Simulation summary

Task: estimate the r2SCAN meta-GGA result for Na26YNb7O32 (space group P1).
Answer: bulk modulus 70 GPa

Task: estimate the HSE06 hybrid DFT result for BeGeN2 (space group I-42d).
Answer: calculated band gap 4.5 eV
In experiments on BeGeN2 (Pmc21), the band gap is 4.9 eV (powder, diffuse reflectance).